DFT results

orthorhombic FrCsPtH2 in Cmcm, #63 was studied in PET-MAD-S 1.6 (machine-learned potential) (remark: doubtful: it relaxed to a cell whose proportions differ from the given one's by over 8%), where its E_form equals -0.38 eV per atom.

rhombohedral H3SBr in R3m, #160 (-1.5% strain applied along the [1-100] axis) was studied in HSE06+D3, where its cell parameter a equals 5.430 Å, its unit-cell parameter c equals 9.229 Å, its D_calc equals 2.411 g cm⁻³, its average nearest-neighbor distance equals 1.552 Å, its d_min(H–first shell) equals 1.382 Å and its maximum first-shell bond length around hydrogen equals 1.385 Å.

Within GGA-PBEsol, cubic Cu7Ge in Fm-3m, #225 (+0.75% shear deformation between [110] and [001]) is found to have a bulk resistivity at room temperature of 5.8 μΩ cm.

Within SCAN, InSb (uniaxially strained by +3.6% along [110], zero transverse strain) is found to have a strain energy per atom of 8.978 meV/atom and a σ_uniaxial (tensile > 0) of 2.436 GPa.

Within PET-MAD-S 1.6 (machine-learned potential), trigonal GaAlBP3 in P3m1, #156 (P = 4 GPa) is found to have a Tr(κ_L)/3 at 300 K of 46.95 W/(m K), a κ_lat ⊥ c at 300 K of 52.56 W/(m K), a κ_L,c(300 K) of 35.72 W/(m K) and a directionally averaged lattice thermal conductivity at 300 K without isotope scattering of 48.83 W/(m K).

BaWN3 in C2/m was studied in PET-OMAD-S (machine-learned potential), where its E_form equals -0.74 eV per atom.

Within GGA-PBEsol, tetragonal MgSnN2 in I-42d, #122 is found to have a directionally averaged hole effective mass (harmonic mean) of 0.350 mₑ, a G_VRH of 59.15 GPa, a Hill-averaged Young's modulus of 153.8 GPa, an elastic modulus C11 of 166.4 GPa and an elastic modulus C12 of 103.0 GPa.

Within PET-OMat-S (machine-learned potential), hexagonal LuZr3 in P-6m2, #187 is found to have an elastic modulus C44 of 36.93 GPa, a polycrystalline Poisson's ratio ν (Hill average) of 0.267, a polycrystalline longitudinal elastic wave velocity v_l of 4.151 km/s, an isotropic aggregate V_S of 2.341 km/s and a Debye temperature derived from elastic moduli of 266.6 K.

trigonal ordered Ga0.25Al0.75P0.25As0.75 in P3m1, #156 was studied in optB88-vdW, where its computed band gap E_g equals 1.26 eV.

Within HSE, orthorhombic TiRuAuPt in Pmmm, #47 is found to have a computed band gap E_g of 0.00 eV.

orthorhombic CuTe (+4.5% biaxial strain parallel to (001), zero out-of-plane strain) was studied in HSE06+D3(BJ) (remark: doubtful), where its density of states within about 0.2 eV of the Fermi energy equals 0.355 states/eV per atom.

Within TASK, tetragonal CaNbNO2 in P4mm, #99 (remark: doubtful) is found to have an electron effective mass m* of 0.69 mₑ.

Within r²SCAN, rhombohedral Cd7S6Se in R3m, #160 (remark: doubtful) is found to have a κ_L,c(300 K) of 7.376 W/(m K).

Within r²SCAN, Pb4GeSn3 in Cmm2 (+1.2% uniaxial strain along [001]) is found to have a maximum first-shell bond length around lead of 2.980 Å and an average strain perpendicular to the loading direction of -0.418 %.

As measured, GeSe (Pnma) has a volume of 22.91 Å³/atom (diffraction). Within r2SCAN+rVV10, rhombohedral GeSe in R-3m, #166 is found to have an atomic volume of 23.7 Å³/atom.

hexagonal ordered W0.25Mo0.75Se2 in P-6m2, #187 (-0.75% strain applied along the [11-20] axis) was studied in r2SCANh, where its computed band gap E_g equals 1.42 eV.